- α-strontium metatantalate: HSE06 calculated Eg^dir 4.91 eV, calculated E_gap with SO coupling 4.89 eV [experiment: band gap 4.4 eV (orthorhombic), band gap 4.4 eV (powder, diffuse-reflection absorption spectroscopy)]
- tetragonal LaOHSe (P4/nmm): HSE06 calculated Eg^dir 3.72 eV
- tetragonal AlInSiSe4 (I-4): HSE06 calculated Eg^dir 2.34 eV
- LaYO2I2 (P21/m): HSE06+D3 calculated Eg^dir 4.57 eV, ρ 6.03 g/cm^3
- tetragonal Bi2Na3O2F5 (I4/mmm): r2SCAN calculated Eg^dir 4.79 eV
- monoclinic H4S3Br2 (C2): HSE06 calculated Eg^dir 3.10 eV
- orthorhombic lithium niobate (Cmcm): HSE06 calculated Eg^dir 3.76 eV [experiment: LiNbO3 (R3c): smallest direct gap 4.12 eV (optical absorption)]
- SrZrSe3 (Pnma): HSE06 calculated Eg^dir 0.74 eV
- trigonal cobalt pyroarsenate (P-31m): r²SCAN+U calculated Eg^dir 2.43 eV
- Ag4PbSnTe4 (P4mm): HSEsol calculated Eg^dir 0.63 eV, ρ 8.12 g/cm^3
- AgYSe2 (P-3m1): PBEsol calculated Eg^dir 1.20 eV
- monoclinic LaK3F6 (P2_1/c): PBE calculated Eg^dir 6.26 eV